First-principles data

r2SCAN+rVV10 predicts that Ca(OH)Br (P6_3mc) has a formation energy of -2.19 eV per atom. r²SCAN predicts that Li16Cu5Al11 (F-43m) has a formation energy of -0.17 eV per atom. GGA-PBEsol gives HfTaC2 (R-3m) a formation energy of -0.88 eV per atom. Experiment gives HfSiO4 (amorphous) a band gap of 6.0 eV. HSE predicts that HfSiO4 (I4_1/amd) has a theoretical least direct gap of 7.63 eV and a theoretical band gap with spin-orbit coupling of 7.24 eV. r²SCAN predicts that Mg4B4O (P-3m1) has a magnetic moment of 0.00 μB per atom. HSE gives BaCdTe2 (P2_1/c) a formation energy of -1.26 eV per atom. HSE predicts that AlC2P (I-42d) (temperature: 300) has a lattice thermal conductivity in its best direction at 300 K by the Boltzmann equation in HSE06 of 249.62 W/(m K), a mean lattice thermal conductivity with one isotope of each element at 300 K by the Boltzmann equation in HSE06 of 245.27 W/(m K), a share of the heat-carrying phonons' scattering that is by four-phonon collisions at 300 K by the Boltzmann equation in HSE06 of 1.3 %, a free path beyond which half of the heat is carried at 300 K by the Boltzmann equation in HSE06 of 368.6 nm, a lattice thermal conductivity along a at 300 K by the Boltzmann equation in HSE06 of 249.62 W/(m K) and a lattice thermal conductivity along b at 300 K by the Boltzmann equation in HSE06 of 249.62 W/(m K). perturbation theory (r2SCAN) predicts that In16O17 (Cm) (temperature: 900, bands: hse06, carriers: electrons, doping: 19) has an electronic permittivity, as AMSET was given it of 5.0. r²SCAN gives the Cr4C3N(11-21) surface (P-6m2) (spin-paired calculation) a surface energy of 3.70 J/m². r2SCANh gives Ca6CBi2 (Fm-3m) a formation energy of -0.68 eV per atom. r2SCAN with the gap of HSE06, with independent particles gives ordered Sr0.5Ca0.5Te (R-3m) a film's extinction coefficient k at 248 nm of 1.39 and a film's refractive index n at 248 nm of 2.82. r2SCAN+rVV10 predicts that the Mo3Sb4AsTe2(100) surface (I4/mmm) (remark: may be polar) has a surface energy of 1.33 J/m². r²SCAN predicts that Ni3InGa2 (P-3m1) has a volume of 13.2 Å³ per atom. HSE predicts that Mg2GaAsN4 (I-4) (temperature: 300) has a lattice thermal conductivity in its best direction at 300 K by the Boltzmann equation in HSE06 of 60.01 W/(m K), a mean lattice thermal conductivity with one isotope of each element at 300 K by the Boltzmann equation in HSE06 of 58.73 W/(m K), a share of the heat-carrying phonons' scattering that is by four-phonon collisions at 300 K by the Boltzmann equation in HSE06 of 1.9 %, a free path beyond which half of the heat is carried at 300 K by the Boltzmann equation in HSE06 of 176.9 nm, a lattice thermal conductivity along a at 300 K by the Boltzmann equation in HSE06 of 54.68 W/(m K) and a lattice thermal conductivity along b at 300 K by the Boltzmann equation in HSE06 of 54.68 W/(m K). r²SCAN predicts that K3Au2 (P4_2/mnm) has a density of 4.94 g/cm³, an energy above competing phases of 27 meV/atom, a cohesive energy of 2.14 eV/atom and a states at Fermi level of 0.35 per eV per atom. r2SCAN+rVV10 gives the Na3BiSe3(210) surface (P2_13) a surface energy of 0.47 J/m². HSE predicts that NaBiTeSe (R3m) has a theoretical band gap of 1.73 eV. In the lab, CdAl2S4 (I-4) shows a volume of 22.82 Å³/atom (diffraction). r²SCAN gives CdAl2S4 (Pc) a volume of 22.8 Å³ per atom. r2SCAN+rVV10 gives the CuAuAs2Te2(11-1) surface (Cc) (remark: may be polar) a surface energy of 0.58 J/m². r²SCAN predicts that HgSnF6 (P-1) has a magnetic moment of 0.00 μB per atom. r²SCAN predicts that Fe8NiPd3 (P4/mmm) has a density of 8.94 g/cm³, an energy above competing phases of 65 meV/atom, a cohesive energy of 4.55 eV/atom and a states at Fermi level of 0.97 per eV per atom. HSE gives BaPbS3 (Pnma) a theoretical least direct gap of 0.81 eV. Boltzmann equation in r2SCAN+U predicts that GeW2O6 (P42/mnm) (temperature: 300) has a mean width of the phonons, as a share of their frequency, at 300 K by the Boltzmann equation in r2SCAN+U of 1.14 % and a share of the lattice thermal conductivity that is tunnelling between modes at 300 K by the Boltzmann equation in r2SCAN+U of 2.89 %. r²SCAN predicts that the ScSbO3(001) surface (Pnma) has an ionization energy of 5.41 eV.